Stillinger-Weber (force field) predicts that ordered Cd₀.₅Hg₀.₅S in P-4m2 (uniaxial [110] strain of +1%) (remark: without LO-TO splitting) has a maximum zone-center phonon frequency (no LO-TO splitting) of 367 cm⁻¹.

PET-MAD-S 1.6 (machine-learned potential) gives ordered Ta₀.₅Nb₀.₅N in P-6m2 (remark: without LO-TO splitting) a maximum zone-center phonon frequency (no LO-TO splitting) of 670 cm⁻¹.

PBE gives TiAl in P-6m2 (+1% biaxial strain in the (0001) plane) (remark: without LO-TO splitting) a maximum zone-center phonon frequency (no LO-TO splitting) of 338 cm⁻¹.

PBE+D3(BJ) predicts that zinc blende cadmium telluride in F-43m (uniaxial [001] strain of +2.4%) (remark: without LO-TO splitting) has a maximum zone-center phonon frequency (no LO-TO splitting) of 142 cm⁻¹. Measurements on unstrained CdTe (F-43m) find a highest zone-centre phonon of 141 cm⁻¹ (Raman scattering).